## Pd3YP [I4mm]
HSE06 hybrid DFT results
frequency of the lowest Γ-point optical mode (negative values denote imaginary frequencies): 104.5 cm⁻¹

## Ti6Hf3CN2 [C2/m]
AM05 results
DOS within ~0.4 eV of EF: 0.658 states/eV per atom

## Ba2RbSbO [P4/mmm], using the KBa2SbO cell parameters
HSE06 hybrid DFT results
calculated E_gap: 0.8 eV

## Si3C [Imm2], ε_biax = -3% in the (001) plane
vdW-DF3-opt2 results
cell volume per atom: 14 Å³/atom

## Sr2Fe3O5 [Cmmm]
PET-OMat-S (machine-learned potential) results
Voigt–Reuss–Hill shear modulus: 41.48 GPa
Young's modulus E in the Hill approximation: 107.7 GPa
isotropic Poisson ratio (VRH): 0.298
vL (polycrystal): 5.449 km s⁻¹
speed of sound (shear waves, polycrystal): 2.924 km s⁻¹
Debye temperature from elastic wave velocities: 398.9 K

## β-cobalt pyroarsenate [C2/m]
SevenNet-0 (machine-learned potential) results
cell volume per atom: 12 Å³/atom
experiment: Co2As2O7 (P-1): volume = 11.81 Å³/atom (295 K, diffraction)

## Al6CuAgBa2 [R-3m]
PET-OMat-S (machine-learned potential) results
E_form: -0.1 eV per atom

## chalcopyrite zinc tin nitride
DFT (PBEsol) results
frequency of the lowest Γ-point optical mode (negative values denote imaginary frequencies): 136.8 cm⁻¹

## ZnPtVLi [F-43m]
r2SCAN meta-GGA results
calculated direct gap Eg,dir: 0.556 eV

## silicon carbide [P-6m2], ε_[0001] = -1%, uniaxial
GW (G₀W₀@r²SCAN) results
calculated E_gap: 2.6 eV
experiment: unstrained SiC (4H): band gap = 3.2 eV (approximate value)

## Ba2NCl [R-3m]
rSCAN results
E_form: -1.6 eV per atom

## Al3Cu2PdZrSc2 [Amm2]
DFT (PBEsol) results
frequency of the lowest Γ-point optical mode (negative values denote imaginary frequencies): 126.0 cm⁻¹
electron-phonon interaction constant lambda: 0.431
electronic mean free path at T = 300 K: 3.427 nm

## Sn2NbTa2 [P4/mbm]
PET-OMAD-S (machine-learned potential) results
cell volume per atom: 19 Å³/atom

## AlCuMg2Se4 [I-42m], +3% biaxial (100) strain at constant perpendicular cell length
DFT (PBEsol) results
calculated E_gap: 1.1 eV

## ZnLa3N3 [P4/mmm]
r2SCAN meta-GGA results
E_form: -1.2 eV per atom

## Pd2YAl [P4/mmm]
PET-OMat-S (machine-learned potential) results
cell volume per atom: 18 Å³/atom

## Al4GaN2P3 [I-4m2], +1.6% biaxial (001) strain at constant perpendicular cell length
PET-OMat-S (machine-learned potential) results
remark: without LO-TO splitting
highest-frequency Γ mode without LO–TO splitting: 557 cm⁻¹

## InSiCN [P3m1]
PET-OMat-S (machine-learned potential) results
cell volume per atom: 13 Å³/atom

## VZrSe2Te2 [P3m1]
HSE06 hybrid DFT results
DOS within ~0.2 eV of EF: 0.272 states/eV per atom
near-EF spin polarization: 45.93 %
max. atomic spin moment ms: 1.803 μB

## MnLaSi [P4/nmm], using the LaMnGe cell parameters
DFT (PBEsol) results
magnetic moment: 0.6 μ_B/atom
experiment: unstrained MnLaSi (PbFCl type, P4/nmm): saturation moment per atom = 0.08 μB

## AlCuAu [P3m1], using the AuCuZn cell parameters
HSEsol results
DOS within ~0.2 eV of EF: 0.190 states/eV per atom
mean Fermi velocity ⟨vF⟩: 12.33 10⁵ m/s

## body-centered cubic vanadium, ε_[111] = +0.75%, uniaxial
r2SCAN meta-GGA results
cell volume per atom: 13 Å³/atom
experiment: unstrained V (Im-3m): volume = 13.83 Å³/atom (diffraction)

## Pd3W [P63/mmc]
HSE06 hybrid DFT results
elastic stiffness constant C33: 433.9 GPa
elastic stiffness constant C44: 73.46 GPa
isotropic Poisson ratio (VRH): 0.334
vL (polycrystal): 5.082 km s⁻¹
speed of sound (shear waves, polycrystal): 2.539 km s⁻¹
Debye temperature from elastic wave velocities: 345.9 K

## Rb2KCl3 [P-3m1], on the lattice of Rb2KBr3
HSE06 hybrid DFT results
calculated direct gap Eg,dir: 5.807 eV